When the neutral V$_{\mathrm{O}}$ defect (site 2 of 8) in monoclinic HfSnO$_{4}$ [Cm, No. 8] (36-atom cell, chemical potentials of the pure elements) is calculated with DFT-PBEsol (remark: doubtful), the energy of formation is 6.32 eV.
When trigonal NaSbTe$_{2}$ (11$\bar{2}$0) [P3m1, No. 156] (film thickness 7.8 Å) is calculated with DFT-PBEsol (remark: doubtful: the cells may differ in a second way, such as a distortion that only some of them made, so their differences needn't come from the stated change), the ionization potential (IP) is 5.11 eV.
Measurements on CaSe (Fm-3m) find an electron affinity of 2.32 eV (temperature dependence of conductivity and thermionic emission). We ran RPBE on rock-salt CaSe (001) (film thickness 14.9 Å) and found that its EA is 2.15 eV.
When Al4SbAs3 [P-43m] is calculated with PET-OMAD-S (machine-learned potential), the G$_{VRH}$ is 34.12 GPa, the isotropic Young's modulus in the Voigt–Reuss–Hill (VRH) scheme is 86.52 GPa, the maximum zone-centre phonon frequency ω$_{max}$ of the modelled cell is 375.8 cm^-1 and the formation energy referenced to the F$\bar{4}$3m phases of AlSb and AlAs is 21.96 meV/atom.
We ran DFT-PBE on the Al$_{\mathrm{Cd}}$ defect in tetragonal ordered Cd$_{0.5}$Hg$_{0.5}$Br$_{2}$ [P$\bar{4}$m2, No. 115] (doped at 1 in 4, biaxially strained by +2% in the (001) plane) (remark: doubtful: it includes the strain energy of another functional's geometry) and found that its substitutional energy is 0.31 eV.
When monoclinic ZrNF (001) [P2$_{1}$/c, No. 14] (film thickness 7.9 Å) is calculated with DFT-PBEsol, the theoretical E$_{gap}$ is 1.51 eV.
We ran DFT-PBE on an isolated sheet of ordered GaTe$_{0.5}$S$_{0.5}$ and found that its direction-averaged hole mass m$_{h}$ (harmonic mean) is 0.181 mₑ.
When the neutral H$_{\mathrm{i}}$ defect in hexagonal Cu$_{6}$GaSn [P$\bar{6}$m2, No. 187] (24-atom cell, chemical potentials of the pure elements) is calculated with DFT-r2SCAN, the energy of formation is 0.58 eV.
When the Nb$_{\mathrm{Zr}}$ defect in tetragonal ZrCuSiAs [P4/nmm, No. 129] (1 of 8 replaced) is calculated with WC, the density of states within about 0.4 eV of the Fermi energy is 0.236 states/eV per atom.
When rhombohedral GeSiCSn (11$\bar{2}$0) [R3m, No. 160] (film thickness 5.6 Å) is calculated with DFT-PBEsol, the density of states within about 0.2 eV of the Fermi energy is 0.426 states/eV per atom.
We ran r2SCAN+rVV10 on cubic Sn$_{3}$PbTe$_{4}$ [Pm$\bar{3}$m, No. 221] and found that its Θ$_{D}$ (elastic) is 217.7 K.
We ran DFT (LDA) on the (010) surface of ZrTiSi4 [Amm2] (9.0 Å film) and found that its work function is 4.60 eV.
We ran MACE-MPA-0 (machine-learned potential) on monoclinic CoNiGeSi [P2$_{1}$, No. 4] and found that its bulk modulus K is 184 GPa.
Measurements on undoped Cu2HgGeS4 (high-temperature orthorhombic, Pmn21) find a band gap of 1.6 eV. When Zn substituting for Hg in stannite Cu2HgGeS4 [I-42m] (1 in 4) is calculated with DFT (LDA), the theoretical largest spacing between adjacent energy levels near the Fermi level is 0.208 eV and the theoretical HOMO-LUMO energy gap ΔE$_{HL}$ is 0.208 eV.
Experimentally, CdS (P63mc) has an ionisation energy of 7.26 eV (photoemission). We ran LAK on rock-salt CdS (001) (film thickness 5.4 Å) and found that its ionization potential (IP) is 5.63 eV.
When tetragonal PbSnTe$_{2}$ [P4/mmm, No. 123] is calculated with RPBE, the theoretical smallest direct gap is 0.160 eV.
When an isolated sheet of monoclinic VCr$_{2}$Se$_{2}$Te$_{4}$ [C2/m, No. 12] (1L) is calculated with DFT (LDA), the highest spin moment of any atom is 0.000 μB.
When monoclinic Mo$_{6}$C$_{5}$ (110) [C2/m, No. 12] (film thickness 4.4 Å) is calculated with r2SCAN+SOC, the theoretical E$_{gap}$ is 0.00 eV.
We ran DFT-r2SCAN on the neutral V$_{\mathrm{N}}$ defect in cubic Hf$_{3}$N$_{4}$ [I$\bar{4}$3d, No. 220] (supercell of 28 atoms) (remark: doubtful: the moment doesn't fit the electron count, so bands are partly filled on this k-mesh) and found that its net spin magnetic moment per cell is 0.850 μB and its highest spin moment of any atom is 0.112 μB.
When monoclinic ordered Ge$_{0.4}$Si$_{0.6}$ (001) [C2/m, No. 12] (hydrogen-terminated film, 16.0 Å thick) is calculated with HSE06@PBE, the ionization potential (IP) is 4.98 eV.
We ran DFT-PBE on rhombohedral ordered RuGe$_{0.25}$Si$_{0.75}$ [R3, No. 146] and found that its lattice parameter along the a axis is 6.729 Å and its cell length c is 8.345 Å.
When a film, in (10$\bar{1}$0) orientation, of BaCl$_{2}$ (roughly 14 Å in thickness, outermost Cl sites occupied by I) is calculated with HSE06@PBE, the theoretical smallest direct gap is 4.644 eV.
When the C$_{\mathrm{N}}$ defect in cubic Cu$_{4}$SnN$_{4}$ [P$\bar{4}$3m, No. 215] (with 12.5% carbon) is calculated with DFT-PBE, the density of states within about 0.4 eV of the Fermi energy is 0.709 states/eV per atom.
We ran mBJ on the neutral V$_{\mathrm{Si}}$ defect in orthorhombic ordered Ge$_{0.5}$Si$_{0.5}$O$_{2}$ [C222$_{1}$, No. 20] (supercell of 24 atoms) and found that its net spin magnetic moment per cell is 4 μB and its highest spin moment of any atom is 0.950 μB.